- In₃AlP₃As [No. 8]: HISS V/N 24.5 Å³ per atom
- hexagonal InFeO₃ [No. 194]: HSE06 hybrid DFT (remark: not the ground state) computed band gap 2.00 eV
- TiPt₂Ni [No. 119]: r2SCAN meta-GGA V/N 14.0 Å³ per atom
- VAu₂ [No. 139]: HSE06 hybrid DFT (remark: not the ground state) V/N 17.2 Å³ per atom [experiment: VAu2 (Cmcm): volume 15.93 Å³/atom (diffraction)]
- face-centered tetragonal indium metal, (100)-plane biaxial strain: +3%, cell clamped out of plane: r2SCAN meta-GGA computed band gap 0.00 eV [experiment: unstrained In (I4/mmm): band gap 0 eV (a metal, no gap)]
- BaMgOS [No. 186]: DD-RSH-CAM computed band gap 5.76 eV
- In3AlBi4 [R3m]: r2SCAN meta-GGA volumetric mass density 6.784 g/cc, average distance from each atom to its closest neighbor 2.859 Å, a 4.710 Å, c lattice constant 46.16 Å, mean Bi-site bond distance (CN = 4) 2.885 Å
- Ti4FeS4 [I4/m]: PET-OMat-S (machine-learned potential) V/N 15.9 Å³ per atom
- Nb₃W₄Mo [No. 123]: optB88-vdW density of electronic states g(E) within roughly 0.2 eV on either side of the Fermi level 0.497 states/eV per atom
- RbAuS [No. 63]: PET-OMAD-S (machine-learned potential) (remark: without LO-TO splitting) top zone-centre optical mode 327 cm⁻¹
- Ba₂PbF₆ [No. 71], biaxially strained by -0.8% in the (010) plane: HSE06 hybrid DFT (remark: without LO-TO splitting) top zone-centre optical mode 309 cm⁻¹
- Rb₂ICl [No. 38]: r2SCAN+rVV10 m_e* 0.38 mₑ
- Hf₂ZrCN₂ [No. 156], uniaxial strain ε = -1.5% along [112̄0]: SevenNet-l3i5 (machine-learned potential) (remark: without LO-TO splitting) top zone-centre optical mode 548 cm⁻¹
- Pb₄Se₂STe [No. 8]: PET-MAD-S 1.6 (machine-learned potential) bulk modulus B_0 46 GPa
- NaAlSe₂ [No. 166]: PET-OMat-S (machine-learned potential) C44 22.66 GPa, Hill-averaged Poisson ratio 0.240, longitudinal acoustic velocity (polycrystalline average) 4.595 km/s, aggregate shear-wave velocity V_S 2.688 km/s, elastic Debye temperature θ_D 318.7 K
- Rb2YbCl4 [I4/mmm]: r2SCAN+SOC (remark: doubtful: it includes the strain energy of another functional's geometry) ΔH_f -2.40 eV atom⁻¹
- TaV₂MoO₆ [No. 146]: optB88-vdW+U (remark: doubtful: the run may have ended in a false, metastable or unconverged electronic or spin state) computed band gap 0.00 eV
- LaYPd₂O₅ [No. 6]: r2SCAN meta-GGA average electronic part of the relative permittivity 6.568, directionally averaged long-wavelength refractive index 2.563
- Pb4Cd2Se3STe2 [Cm]: DFT (PBEsol) aggregate shear-wave velocity V_S 1.639 km/s, elastic Debye temperature θ_D 181.6 K
- Ag4S3O3 [P1]: DFT (PBEsol) (remark: doubtful: the gap is so narrow that the bands may be crossed or inverted) computed band gap 0.11 eV
- BeLi₂SnS₄ [No. 82]: PET-OMat-S (machine-learned potential) (remark: without LO-TO splitting) top zone-centre optical mode 502 cm⁻¹
- Mg₂GaAsN₄ [No. 31]: PET-MAD-S 1.6 (machine-learned potential) shear modulus (VRH average) 84.49 GPa, VRH Young's modulus 213.3 GPa, highest phonon frequency at q = 0 for the cell used in the calculation 793.7 cm⁻¹, Hill-averaged Poisson ratio 0.262, longitudinal acoustic velocity (polycrystalline average) 7.731 km/s, aggregate shear-wave velocity V_S 4.389 km/s
- CuAgAl₁₀ [No. 12]: r2SCAN meta-GGA average bond length from Ag to its 12 closest atoms 2.778 Å, average bond length from Cu to its 12 closest atoms 2.755 Å
- InMnGaF₆ [No. 149], biaxially strained by -1.5% in the (0001) plane: HSE06 hybrid DFT lowest zone-centre optic mode frequency (negative when imaginary) 48.84 cm⁻¹
- CuNbO3 [R-3]: mTASK (remark: doubtful) m_e* 2.45 mₑ
- Zr₃Hf₃Ge₂Si [No. 189]: DFT (PBEsol) elastic Debye temperature θ_D 364.5 K
- BaSrB₂S₅ [No. 1]: r2SCAN meta-GGA computed minimum direct band gap 2.899 eV
- BaTa2Se6 [P-31m]: v2-sregTM reciprocal of the direction-averaged inverse hole effective mass 0.521 mₑ
- ScZr₃C [No. 221]: PET-OMAD-S (machine-learned potential) (remark: without LO-TO splitting) top zone-centre optical mode 541 cm⁻¹
- HfNi [No. 129]: SOGGA computed band gap 0.00 eV
- MgPdO3 [R-3]: DFT (PBEsol) ΔH_f -1.45 eV atom⁻¹
- In₂GaAl₂P₅ [No. 119]: OFR2 computed minimum direct band gap 1.606 eV